DFT results

ScGe2SbSe5 (space group P3m1, no. 156) (-2.25% equibiaxial strain in (0001), other strain components zero) was studied in DFT (LDA), where its computed energy band gap equals 0.27 eV.
Within HSEsol, Cd2SeS (space group P-4m2) is found to have a computed energy band gap of 1.55 eV.
Within rev-vdW-DF2, NbSSe (space group R3m, no. 160) (same cell size and shape as ReSSe) is found to have a computed energy band gap of 0.00 eV.
Within PBE0@PBE, ordered ZnS0.5Se0.5 (space group P3m1, no. 156) is found to have a computed energy band gap of 3.32 eV.
Within PBE+D3(BJ), AgO4I (space group I-42m, no. 121) ((001)-plane biaxial strain: +0.8%) (remark: doubtful: the gap is so narrow that the bands may be crossed or inverted) is found to have a computed energy band gap of 0.11 eV. Experimentally, unstrained AgO4I (I41/a) has an optical gap of 1.69 eV (powder, direct, UV-vis diffuse reflectance).
HfTi3O8 (space group Cmmm) was studied in DFT-PBE, where its computed energy band gap equals 1.89 eV.
AgAuS (space group Cmcm) (+1.5% biaxial strain in the (001) plane) was studied in PBE0@PBE, where its computed energy band gap equals 1.94 eV.
SrC2-II (space group C2/c) was studied in GW (G₀W₀@PBE), where its computed energy band gap equals 4.24 eV.
TaNbCN (space group Cm, no. 8) (uniaxial strain ε = -2.4% along [100]) was studied in DFT-PBE, where its computed energy band gap equals 0.00 eV.
rutile TiO2 (space group P42/mnm) (-0.5% biaxial strain in the (001) plane) was studied in GFN1-xTB (tight binding), where its computed energy band gap equals 1.48 eV. Experimentally, unstrained TiO2 (rutile, P42/mnm) has a band gap of 3.1 eV (nominal reported gap).
LiCl (space group P63mc) (+1.6% uniaxial strain along [0001]) was studied in PBE0, where its computed energy band gap equals 8.06 eV. As measured, unstrained LiCl (phase not stated) has a band gap of 9.4 eV (minimum gap).
Within HSE06@PBE, ordered Hf0.5Zr0.5S2 (space group P-3m1, no. 164) (uniaxial strain ε = -2.4% along [1-100]) is found to have a computed energy band gap of 1.55 eV.
Li2AuAs (space group Fm-3m, no. 225) was studied in HSE06+D3(BJ), where its computed energy band gap equals 0.00 eV.
Within PBE0@PBE, InGa2N3 (space group R3, no. 146) ((0001)-plane biaxial strain: -2.4%) is found to have a computed energy band gap of 2.44 eV.
Within MS2, Hf4CrN5 (space group I4/m, no. 87) ((001)-plane biaxial strain: -3%) is found to have a computed energy band gap of 0.00 eV.
Within HSE03, Hf5S2Se8 (space group P-3m1) is found to have a computed energy band gap of 0.77 eV. Experimentally, HfS0.4Se1.6 (alloy, CdI2-type layered hexagonal, P-3m1) has a band gap of 1.35 eV (300 K, optical absorption).
Ti2NbWCo8 (space group Pmm2, no. 25) ((010)-plane biaxial strain: +2%) was studied in DFT-PBEsol, where its computed energy band gap equals 0.00 eV.
Within hybrid DFT (HSE06), PbGeO3 (space group Pm-3m) (-2% uniaxial strain along [001]) is found to have a computed energy band gap of 0.82 eV. Measurements on PbGeO3 (phase not stated) find an optical gap of 3.94 eV (powder, nanostructure, flower-like microstructures of nanorods 100-300 nm wide, optical absorption edge).
Within WC, lithium tellurite (space group Cc, no. 9) is found to have a computed energy band gap of 2.66 eV.
ZrRuN2 (space group R-3m, no. 166) (uniaxial strain ε = -3% along [11-20]) was studied in HSE06@PBE, where its computed energy band gap equals 1.39 eV.
Within DFT (r2SCAN), Hf2ZrTiO8 (space group Pmm2, no. 25) is found to have a computed energy band gap of 2.71 eV.
PHF2 (space group P212121, no. 19) (-2.25% equibiaxial strain in (001), other strain components zero) was studied in r2SCAN+D3(BJ), where its computed energy band gap equals 3.20 eV.
Within DFT (LDA), a freestanding sheet of Mg2Cd2I5Cl3 (under an in-plane biaxial strain of +4%) is found to have a computed energy band gap of 2.33 eV.
Within HSE06@PBE, InGa2AlP4 (space group Amm2, no. 38) is found to have a computed energy band gap of 1.88 eV.